Simulation summary

## alpha-PbO2-type SnO₂
rigid-ion Morse (force field) results
shear modulus (VRH average): 110.5 GPa
VRH Young's modulus: 281.7 GPa
ΔE relative to the rutile structure: 21.98 meV atom⁻¹
measured: SnO2 (P42/mnm): shear modulus = 101.8 GPa (single crystal, average of measured elastic constants), Young's modulus = 263 GPa (298 K)

## cubic PbZrO₃ in Pm3̄m, cubic
PBE results
shear modulus (VRH average): 78.68 GPa
VRH Young's modulus: 202.2 GPa
elastic stiffness coefficient c11: 294.7 GPa
elastic stiffness coefficient c12: 87.65 GPa
elastic stiffness coefficient c44: 65.41 GPa
measured: C11 = 180 GPa (cubic perovskite, single crystal, paraelectric phase, just above Tc, slightly clamped, Brillouin light scattering), C44 = 71.3 GPa (cubic perovskite, single crystal, paraelectric phase, about 151 K above the antiferroelectric transition, Brillouin light scattering)

## B2Al4PAs5 in Cm
MACE-MPA-0 (machine-learned potential) results
shear modulus (VRH average): 33.66 GPa
VRH Young's modulus: 88.13 GPa
ν_H: 0.309
empirical Vickers hardness estimate: 5.083 GPa
v_L (polycrystal): 5.688 km/s
transverse elastic wave velocity in the polycrystal: 2.991 km/s

## rock-salt ScN in Fm-3m
PET-OMat-S (machine-learned potential) results
shear modulus (VRH average): 151.8 GPa
VRH Young's modulus: 361.8 GPa
elastic stiffness coefficient c11: 377.6 GPa
elastic stiffness coefficient c12: 104.8 GPa
elastic stiffness coefficient c44: 163.0 GPa
ν_H: 0.192

## 2H-CuGaO2 in P63/mmc
PBE results
shear modulus (VRH average): 57.85 GPa
VRH Young's modulus: 153.6 GPa
elastic stiffness coefficient c11: 219.8 GPa
elastic stiffness coefficient c12: 79.00 GPa
elastic stiffness coefficient c13: 91.47 GPa

## Fe2Co4AgSi in R-3m
PET-OMat-S (machine-learned potential) results
shear modulus (VRH average): 76.81 GPa
VRH Young's modulus: 202.2 GPa
elastic stiffness coefficient c11: 319.4 GPa
elastic stiffness coefficient c12: 132.7 GPa
elastic stiffness coefficient c13: 105.9 GPa
elastic stiffness coefficient c33: 320.9 GPa

## Nb₃V₂CN₄ in R3̄m, rhombohedral
PET-OMat-S (machine-learned potential) results
shear modulus (VRH average): 94.96 GPa
VRH Young's modulus: 255.5 GPa
elastic stiffness coefficient c11: 398.8 GPa
elastic stiffness coefficient c12: 176.6 GPa
elastic stiffness coefficient c13: 235.6 GPa
elastic stiffness coefficient c33: 386.5 GPa

## cubic SrSi₂
PBE results
shear modulus (VRH average): 31.43 GPa
VRH Young's modulus: 80.30 GPa
elastic stiffness coefficient c11: 83.34 GPa
elastic stiffness coefficient c12: 48.50 GPa
elastic stiffness coefficient c44: 46.64 GPa
ν_H: 0.277

## CSi₂ in P3m1, trigonal
PET-OMat-S (machine-learned potential) results
shear modulus (VRH average): 74.58 GPa
VRH Young's modulus: 187.8 GPa
elastic stiffness coefficient c11: 205.8 GPa
elastic stiffness coefficient c12: 37.64 GPa
elastic stiffness coefficient c13: 109.8 GPa
elastic stiffness coefficient c33: 324.9 GPa

## ordered Hg₀.₅Zn₀.₅Te in P6₃mc, hexagonal
r2SCAN results
shear modulus (VRH average): 17.99 GPa
VRH Young's modulus: 47.48 GPa
elastic stiffness coefficient c11: 67.42 GPa
elastic stiffness coefficient c12: 33.41 GPa
elastic stiffness coefficient c13: 27.87 GPa

## Fe₃Mn in R3̄m, rhombohedral
MACE-MPA-0 (machine-learned potential) results
shear modulus (VRH average): 77.17 GPa
VRH Young's modulus: 192.8 GPa
elastic stiffness coefficient c11: 258.5 GPa
elastic stiffness coefficient c12: 65.42 GPa
elastic stiffness coefficient c13: 47.23 GPa
elastic stiffness coefficient c33: 318.8 GPa

## CdSnBr₆ in R3, rhombohedral
PBE+D3(BJ) results
shear modulus (VRH average): 6.97 GPa
VRH Young's modulus: 17.77 GPa
elastic stiffness coefficient c11: 30.82 GPa
elastic stiffness coefficient c12: 13.01 GPa
elastic stiffness coefficient c13: 4.58 GPa

## GeZrO₃ in Pm3̄m, cubic
MACE-MPA-0 (machine-learned potential) results
shear modulus (VRH average): 39.68 GPa
VRH Young's modulus: 109.7 GPa
elastic stiffness coefficient c11: 278.2 GPa
elastic stiffness coefficient c12: 94.74 GPa
elastic stiffness coefficient c44: 20.83 GPa
ν_H: 0.383

## cubic HfO₂ in Fm3̄m, cubic
SevenNet-l3i5+D3(BJ) (machine-learned potential) results
shear modulus (VRH average): 112.0 GPa
VRH Young's modulus: 293.8 GPa
energy per atom referenced to the Pca21 structure: 50.20 meV atom⁻¹
ν_H: 0.311
v_L (polycrystal): 6.137 km/s
transverse elastic wave velocity in the polycrystal: 3.213 km/s
measured: HfO2 (P21/c): shear modulus = 109.2 GPa (powder, sonic resonance at room temperature); HfO2 (phase not stated): Young's modulus = 220 GPa, Poisson's ratio = 0.25 (bulk value)

## WTa in Cmmm, orthorhombic
MACE-MPA-0 (machine-learned potential) results
shear modulus (VRH average): 95.18 GPa
VRH Young's modulus: 258.0 GPa
ν_H: 0.355
v_L (polycrystal): 4.877 km/s
transverse elastic wave velocity in the polycrystal: 2.310 km/s
elastic Debye temperature θ_D: 301.1 K

## ordered ZnSe₀.₅Te₀.₅ in P4̄m2, tetragonal
PBE results
shear modulus (VRH average): 24.69 GPa
VRH Young's modulus: 63.63 GPa
energy per atom referenced to the R3m structure: -4.26 meV atom⁻¹
ν_H: 0.288
v_L (polycrystal): 3.950 km/s

## MgCoO₂ in P3m1, trigonal
CHGNet 0.3.0 (machine-learned potential) results
remark: not the ground state
shear modulus (VRH average): 28.70 GPa
VRH Young's modulus: 77.97 GPa
elastic stiffness coefficient c11: 132.2 GPa
elastic stiffness coefficient c12: 76.81 GPa
elastic stiffness coefficient c13: 71.95 GPa
elastic stiffness coefficient c33: 120.9 GPa

## TiCoGeSi₃ in C2, monoclinic
SevenNet-l3i5 (machine-learned potential) results
shear modulus (VRH average): 34.04 GPa
VRH Young's modulus: 94.66 GPa

## SiSn in P63mc
GFN1-xTB (tight binding) results
shear modulus (VRH average): 21.89 GPa
VRH Young's modulus: 58.90 GPa
elastic stiffness coefficient c11: 90.72 GPa
elastic stiffness coefficient c12: 51.57 GPa
elastic stiffness coefficient c13: 41.53 GPa
elastic stiffness coefficient c33: 124.1 GPa

## In₆P₅As in P3m1, trigonal
PET-OMat-S (machine-learned potential) results
shear modulus (VRH average): 30.03 GPa
VRH Young's modulus: 76.31 GPa
elastic stiffness coefficient c11: 97.91 GPa
elastic stiffness coefficient c12: 39.56 GPa
elastic stiffness coefficient c13: 27.19 GPa
elastic stiffness coefficient c33: 114.8 GPa

## MgCd3Zn2S6 in P3m1
PET-MAD-S 1.6 (machine-learned potential) results
shear modulus (VRH average): 20.25 GPa
VRH Young's modulus: 54.83 GPa
elastic stiffness coefficient c11: 88.22 GPa
elastic stiffness coefficient c12: 50.04 GPa
elastic stiffness coefficient c13: 43.52 GPa
elastic stiffness coefficient c33: 115.2 GPa

## rhombohedral MoS₂
GFN1-xTB (tight binding) results
remark: doubtful: it relaxed to a cell whose proportions differ from the given one's by over 8%
shear modulus (VRH average): 26.11 GPa
VRH Young's modulus: 67.25 GPa
elastic stiffness coefficient c11: 151.0 GPa
elastic stiffness coefficient c12: 44.15 GPa
elastic stiffness coefficient c13: 12.33 GPa
measured: MoS2 (phase not stated): Young's modulus = 270 GPa (ultrathin 2D layer)

## InPS₄ in I4̄, tetragonal
PET-OMAD-S+D3(BJ) (machine-learned potential) results
shear modulus (VRH average): 18.74 GPa
VRH Young's modulus: 46.96 GPa
elastic stiffness coefficient c11: 55.17 GPa
elastic stiffness coefficient c12: 22.70 GPa
elastic stiffness coefficient c13: 22.78 GPa
elastic stiffness coefficient c33: 40.89 GPa
measured: C11 = 43.8 GPa (Brillouin scattering), C12 = 8.9 GPa (Brillouin scattering), C13 = 26.6 GPa (Brillouin scattering), C33 = 40.7 GPa (Brillouin scattering)

## ordered Cd₀.₂Hg₀.₈S in I4̄m2, tetragonal
PBE results
remark: doubtful
shear modulus (VRH average): 15.49 GPa
VRH Young's modulus: 42.20 GPa
elastic stiffness coefficient c11: 77.97 GPa
elastic stiffness coefficient c12: 29.94 GPa
elastic stiffness coefficient c13: 45.34 GPa
elastic stiffness coefficient c33: 61.49 GPa

## InGaAlAs₃ in P3m1, trigonal
PET-MAD-S 1.6 (machine-learned potential) results
shear modulus (VRH average): 33.38 GPa
VRH Young's modulus: 84.85 GPa
elastic stiffness coefficient c11: 111.3 GPa
elastic stiffness coefficient c12: 38.51 GPa
elastic stiffness coefficient c13: 33.05 GPa
elastic stiffness coefficient c33: 123.9 GPa

## L12 MgAg3 in Pm-3m
CHGNet 0.3.0 (machine-learned potential) results
shear modulus (VRH average): 13.66 GPa
VRH Young's modulus: 37.96 GPa
elastic stiffness coefficient c11: 67.39 GPa
elastic stiffness coefficient c12: 52.36 GPa
elastic stiffness coefficient c44: 20.36 GPa
ν_H: 0.390

## CdAl₂O₄ in Pnma, orthorhombic
MACE-MPA-0 (machine-learned potential) results
shear modulus (VRH average): 54.05 GPa
VRH Young's modulus: 145.4 GPa
ν_H: 0.345
v_L (polycrystal): 6.725 km/s
transverse elastic wave velocity in the polycrystal: 3.273 km/s
elastic Debye temperature θ_D: 494.8 K

## rock-salt SnSe in Fm-3m
r2SCAN results
shear modulus (VRH average): 31.78 GPa
VRH Young's modulus: 79.45 GPa
elastic stiffness coefficient c11: 135.7 GPa
elastic stiffness coefficient c12: 11.65 GPa
elastic stiffness coefficient c44: 19.60 GPa
ν_H: 0.250
measured: SnSe (α, Pnma): shear modulus = 16 GPa, Young's modulus = 39 GPa, Poisson's ratio = 0.22

## chalcopyrite MgSiN2 in I-42d
SevenNet-0 (machine-learned potential) results
shear modulus (VRH average): 87.01 GPa
VRH Young's modulus: 223.6 GPa
elastic stiffness coefficient c11: 280.4 GPa
elastic stiffness coefficient c12: 115.8 GPa
elastic stiffness coefficient c13: 148.9 GPa
elastic stiffness coefficient c33: 188.9 GPa
measured: MgSiN2 (Pna21): shear modulus = 113 GPa (powder), Young's modulus = 281 GPa (powder)

## Pt₇Cu in Fm3̄m, cubic
EAM (force field) results
shear modulus (VRH average): 73.78 GPa
VRH Young's modulus: 203.5 GPa
elastic stiffness coefficient c11: 347.1 GPa
elastic stiffness coefficient c12: 246.6 GPa
elastic stiffness coefficient c44: 95.41 GPa
ν_H: 0.379

## diamond cubic Si in Fd3̄m, cubic
r2SCAN results
shear modulus (VRH average): 69.40 GPa
VRH Young's modulus: 168.0 GPa
elastic stiffness coefficient c11: 168.0 GPa
elastic stiffness coefficient c12: 60.98 GPa
elastic stiffness coefficient c44: 82.57 GPa
measured: shear modulus = 66.6 GPa (isotropic aggregate from single-crystal data), Young's modulus = 161 GPa (polycrystal, approximate value), C11 = 165.7 GPa (diamond cubic, single crystal, 300 K, picosecond acoustics phonon imaging), C12 = 63.9 GPa (diamond cubic, single crystal, 300 K, picosecond acoustics phonon imaging), C44 = 80 GPa (single crystal, 300 K)

## Pb2CGe in Pmn21
MACE-MPA-0 (machine-learned potential) results
shear modulus (VRH average): 18.18 GPa
VRH Young's modulus: 48.36 GPa